* Hf1 Ir6 Sc4 Ti1 in No. 12, -1% biaxial strain parallel to (100): PET-OMat-S (machine-learned potential) lowest optical-branch frequency at the BZ center (negative for an imaginary mode) 65.55 1/cm
* 3R-MoSe2 in R3m, +1% uniaxial strain along [1-100]: rVV10 calculated band gap 0.78 eV [experiment: MoSe2 (3-layer polytype, R3m): optical gap 1.51 eV (nanostructure, 2 layers, photoluminescence)]